compound & space group & experiment & theory & elastic tensor component C$_{44}$ [GPa] & Poisson's ratio ν$_H$ in the Hill approximation & speed of sound (longitudinal, polycrystalline) [km/s] & isotropic aggregate V$_S$ [km/s] & θ$_D$ from elastic constants [K] \\
\hline
HfWN2 & P3m1 & - & SevenNet-0 (machine-learned potential) & 80.21 & 0.355 & 5.647 & 2.675 & 405.8 \\
α2-Ti$_3$Ga & - & Debye temperature 430 K (polycrystal, calorimetric, specific heat) & DFT-PBEsol & 60.07 & 0.309 & 6.020 & 3.164 & 420.2 \\